{"compound": "half-Heusler ZrNiSn", "space_group": "F-43m", "method": "LAK", "formation energy per atom [eV atom⁻¹]": -0.61}
{"compound": "strontianite (strontium carbonate)", "space_group": "Pnma", "method": "hybrid DFT (HSE06)", "V/N [Å^3/atom]": 13.1, "experimental value": "volume 12.76 Å³/atom (diffraction)"}
{"compound": "α-quartz GeO2", "space_group": "P3121", "method": "r2SCANh", "V/N [Å^3/atom]": 13.6, "experimental value": "volume 13.53 Å³/atom (diffraction)"}
{"compound": "tetragonal barium molybdate(VI)", "method": "r2SCAN+D4", "incompressibility [GPa]": 65, "experimental value": "bulk modulus 56 GPa (scheelite, high-pressure synchrotron powder X-ray diffraction)"}